Crystal & Space group & System & Functional & Remark & Result & measured \\
\hline
SiO (silicon(II) oxide) & I4/mcm & - & DFT-r2SCAN & - & mean atomic volume 17.5 Å³ per atom & - \\
AlCr$_{2}$(01$\bar{1}$2) surface & P$\bar{3}$m1 & - & r²SCAN+rVV10 & - & vacuum work function 4.25 eV & - \\
Mo$_{3}$GaN$_{5}$ & P$\bar{6}$m2 & - & DFT-r2SCAN & - & formation energy from the elements -0.45 eV atom⁻¹ & - \\
ZnGeSiO5 & Pcca & - & DFT-r2SCAN & - & net magnetic moment μ 0.00 μB/atom & - \\
CdNa$_{2}$K$_{2}$SbAs & R3m & - & DFT-HSE06 & - & calculated direct gap E$_{g}$^dir 1.24 eV; calculated band gap in the presence of spin-orbit coupling 0.89 eV & - \\
Ni$_{4}$MoP & Pmma & - & DFT-r2SCAN & the magnetic order is undecided & largest atomic magnetic moment 0.80 Bohr magnetons; net magnetization 0.31 T; Fermi-level spin polarization magnitude 41 %; energy gain of the FM state over the most stable alternative spin configuration 0.0 meV per magnetic atom & - \\
NiHfAs$_{2}$ & Pnma & - & r²SCAN+rVV10 & - & net magnetic moment μ 0.00 μB/atom & - \\
Hf$_{2}$MnCaSe$_{6}$ & C2/m & - & r²SCAN+rVV10 & - & largest atomic magnetic moment 4.40 Bohr magnetons; net magnetization 0.00 T; energy gain of the FM state over the most stable alternative spin configuration -3 meV per magnetic atom & - \\
Rh$_{2}$CuO$_{4}$ & I4$_{1}$/amd & element: Rh & PBEsol+U+V (U and V by linear response) & - & maximum atomic moment m$_{max}$ within PBEsol+U+V 0.74 Bohr magnetons & - \\
chalcopyrite cadmium germanium diphosphide & - & - & HSE06 under pressure (with r²SCAN's cells and pressures) & - & derivative of the minimum direct HSE06 bandgap with respect to ln V -7.10 eV & - \\
Zn$_{2}$S$_{3}$ & P2$_{1}$ & - & r²SCAN+rVV10 & - & mean atomic volume 20.9 Å³ per atom & - \\
WCuSi & Pnma & - & DFT-r2SCAN & - & mean atomic volume 13.1 Å³ per atom & - \\
K2BaTiS5 & P21 & - & rev-vdW-DF2 & - & formation energy from the elements -1.48 eV atom⁻¹ & - \\
NaSrSb & P63/mmc & - & r²SCAN+rVV10 & - & formation energy from the elements -0.97 eV atom⁻¹ & - \\
Fe3CrC2O4F12 & Cm & - & r²SCAN+rVV10 & - & formation energy from the elements -2.35 eV atom⁻¹ & - \\
Cu$_{2}$PtTi & Pnma & - & DFT-r2SCAN & - & net magnetic moment μ 0.00 μB/atom & - \\
MnNb$_{2}$B$_{4}$(112) surface & Immm & - & DFT-r2SCAN & - & vacuum work function 4.31 eV & - \\
Co$_{2}$La$_{3}$C$_{3}$ & P1 & - & DFT-r2SCAN & - & mean atomic volume 18.5 Å³ per atom & - \\
MnGeO3 & R3c & - & DFT-HSE06 & - & calculated energy band gap 2.62 eV & - \\
Ti2CO2 & C2/c & - & r²SCAN+rVV10 & - & mean atomic volume 10.6 Å³ per atom & - \\
AlPO$_{4}$ (aluminum orthophosphate) & Pm & - & DD-RSH-CAM & - & calculated energy band gap 10.43 eV & AlPO4 (phase not stated): optical gap 8.1 eV \\
Cs$_{4}$OHI$_{3}$ & P4mm & - & DFT-r2SCAN & - & mean atomic volume 41.9 Å³ per atom & - \\
CuSiO$_{3}$ (copper(II) metasilicate) & P$\bar{1}$ & - & r²SCAN+U+rVV10 & - & modulus of rigidity (G) 43 GPa; modulus of elasticity 111 GPa & - \\
OsTc$_{5}$Re$_{3}$Ge & Amm2 & - & DFT-r2SCAN & - & ρ 15.20 g cm⁻³; energy above the lowest-energy combination of other phases 35 meV per atom; cohesive energy per atom 6.63 eV atom⁻¹; total DOS at the Fermi energy 0.71 per eV per atom & - \\
NaGaH4 & Cmcm & - & DFT-r2SCAN & - & net magnetic moment μ 0.00 μB/atom & - \\
LaCr2Th2N6 & I4/mmm & (001) surface & DFT-PBEsol & - & specific surface energy 1.72 J/m^2 & - \\
rhombohedral lithium iron(III) phosphate & - & - & r²SCAN+U & - & mean atomic volume 11.3 Å³ per atom & volume 11.21 Å³/atom (diffraction) \\
Sc4Fe2NiBe & R-3m & double counting: fixed, bands: pbesol, kelvin: 600 & PBEsol+DMFT at 600 K with a fixed double counting, paramagnetic & - & paramagnetic DMFT band gap 0.0 eV; DMFT mass enhancement 1.54; DMFT Sommerfeld coefficient C$_{el}$/T per formula unit 32.5 mJ/(mol K²); max. long-lived local moment m$_{z}$ (DMFT, PM phase) 0.77 Bohr magnetons; maximum instantaneous local moment along a single axis (DMFT) 1.94 Bohr magnetons & - \\
Mn$_{7}$Nb$_{4}$Zr$_{2}$(01$\bar{1}$2) surface & R$\bar{3}$m & - & DFT-r2SCAN & - & vacuum work function 3.96 eV & - \\
MgAl2SiN4 & Pmn21 & - & DFT-HSE06 & - & net magnetic moment μ 0.00 μB/atom & - \\
GaCaSb$_{2}$ & C2/m & - & DFT-r2SCAN & - & ρ 5.14 g cm⁻³; energy above the lowest-energy combination of other phases 120 meV per atom; cohesive energy per atom 3.05 eV atom⁻¹; total DOS at the Fermi energy 0.21 per eV per atom & - \\
RbBaNbO4 & P21/c & - & DFT-HSE06 & - & calculated direct gap E$_{g}$^dir 5.93 eV & - \\